tetragonal CaPd2Ge2 [P4/nmm] by DFT-r2SCAN → total magnetic moment per atom 0.00 Bohr magnetons per atom
trigonal BiSnTe4 [P-3m1] by r²SCAN+rVV10 → formation energy per atom -0.17 eV atom⁻¹
Cu2O [Pn-3m] by DFT-r2SCAN → atomic volume 12.8 A^3/atom; vs lab value: volume 12.97 Å³/atom (diffraction)
cubic Li2CuSb [F-43m] by r²SCAN, of the electrons alone, at long wavelengths → real part of the refractive index 3.828, birefringence Δn 0.000
CaPtH6 [F-43m], element: H by PBEsol, harmonic → lowest non-acoustic phonon frequency at Γ using the PBEsol functional (negative values denote imaginary modes) 167 1/cm, ω_max(Γ) (PBEsol, no NAC) 2110 1/cm, minimum phonon wavenumber over wave vectors that double the unit cell (DFT-PBEsol, negative when imaginary) 42 1/cm, most negative phonon frequency (PBEsol, 0 if no imaginary modes) 0 1/cm, ω_max (PBEsol phonons) 2113 1/cm, average phonon wavenumber in GGA-PBEsol 881 1/cm
orthorhombic ZrO(SO4) [Cmc21] by r²SCAN+D4 (remark: without LO-TO splitting) → highest Γ-point phonon frequency 1205 1/cm
tetragonal Zr3Sn [I4/mmm] by DFT-r2SCAN → atomic volume 22.4 A^3/atom; vs lab value: Zr3Sn (Pm-3n): volume 22.31 Å³/atom (diffraction)
tetragonal NaBa2Nb3O10 [I-4m2] by DFT-r2SCAN → static k value 108.7
cubic Li2ZnAl [F-43m] by r²SCAN+rVV10, from the optical spectrum → plasma frequency of the conduction electrons 7.25 eV
monoclinic Ba2HgZnS4 [P21] by DFT-r2SCAN → theoretical smallest direct gap 1.78 eV
rhombohedral Ru2Os8B13H [R3m] by DFT-r2SCAN → atomic volume 9.5 A^3/atom
monoclinic RbHSe [P21/m] by r²SCAN+rVV10 → formation energy per atom -0.83 eV atom⁻¹
tetragonal BaAu3Ge [P4mm] by DFT-r2SCAN → total magnetic moment per atom 0.00 Bohr magnetons per atom
cubic K4TiO4 [P-43m] by DFT-HSE06 → theoretical energy band gap 5.20 eV
ilmenite-type ZnGeO3 [R-3] by a calculation of effective masses (r²SCAN on HSE06's structure, without spin-orbit coupling) → minimum eigenvalue of the hole effective-mass tensor 1.88 m₀, mh* along the heaviest direction 4.87 m₀, splitting between the top two valence bands at the VBM 0.31 eV, minimum energy separation to the next conduction band for states near the CBM 3.67 eV, minimum VB1–VB2 splitting over states near the VBM 0.00 eV, magnitude of the exchange splitting of the conduction band edge 0.00 eV
RbAlSi2O6 [C2221], temperature: 300 by DFT-r2SCAN → mean free path above which phonons carry half of the heat at room temperature (Boltzmann transport, r²SCAN) 1.5 nm
SrPbI4 [P2/c] by DD-r²SCANH with spin-orbit coupling → DD-r2SCANH minimum direct gap minus fundamental gap 0.00 eV
tetragonal K2ZnO2 [I4/mmm] by DFT-r2SCAN → atomic volume 20.0 A^3/atom
orthorhombic IrP [Pnma] by a learned potential, harmonic, on a structure that the potential relaxed and DFT didn't → lowest Γ-point optical phonon frequency from a machine-learned potential (negative if imaginary) -74 1/cm, highest Γ-point phonon frequency without LO-TO splitting (machine-learning potential) 472 1/cm, lowest phonon frequency at cell-doubling wavevectors from a machine-learning potential (negative if imaginary) -45 1/cm, frequency of the most unstable phonon mode with a machine-learned interatomic potential (negative, or 0 if all modes are stable) -74 1/cm, maximum phonon frequency (machine-learning potential) 475 1/cm
L21 ScPd2Al by phonons alone in PBEsol, at 300 K → electron MFP at room temperature 5.3 nm
cubic MgF2 [Pa-3] by DFT-r2SCAN → atomic volume 10.0 A^3/atom; vs lab value: MgF2 (P42/mnm): volume 10.73 Å³/atom (diffraction)
monoclinic Li2BiInS4 [C2/c] by DFT-r2SCAN → formation energy per atom -0.96 eV atom⁻¹
rhombohedral CuF3 [R-3c] by DFT (LDA) → formation energy per atom -1.53 eV atom⁻¹
tetragonal LiBF4 [I41/amd] by DFT-HSE06 → theoretical energy band gap 11.58 eV
BaAu4Si [P6/mmm] by a learned potential, at 300 K with vibrations, on a structure that the potential relaxed and DFT didn't → finite-temperature volume V at room temperature (MLIP, vibrations included) 21.24 A^3/atom
tetragonal Ti2ReGe2 [P4/mbm], no spin by DFT-r2SCAN → atomic volume 15.2 A^3/atom
monoclinic ordered Zr0.5Ti0.5Se2 [P2/m] by r²SCAN+D4 → total magnetic moment per atom 0.00 Bohr magnetons per atom
Ti5N4H [R-3m] by DFT-r2SCAN → formation energy per atom -1.67 eV atom⁻¹
β-Mg2P2O7 by r²SCAN+rVV10 → static k value 8.1; vs lab value: Mg2P2O7 (α, P21/c): static permittivity 6.1 (ceramic, microwave frequency)
PdTeI [P42/mmc] by r²SCAN+rVV10 → ρ_calc 6.81 g/cm3, formation energy ΔEcp relative to the most competing phases -36 meV/atom, crystal binding energy relative to isolated atoms 3.15 eV atom⁻¹, electronic DOS g(EF) 0.31 per eV per atom
tetragonal Li2V8Au3H7 [I-4m2] by DFT-r2SCAN → lowest optical phonon frequency 37 1/cm, highest Γ-point phonon frequency without LO–TO splitting 1580 1/cm, frequency ω for in-phase motion of hydrogen and its periodic copies 1282 1/cm
orthorhombic ZrGe [Cmcm] by PBEsol, Reuss's bound at 300 K → bulk modulus in the Reuss approximation at room temperature calculated with the PBEsol functional 129.4 GPa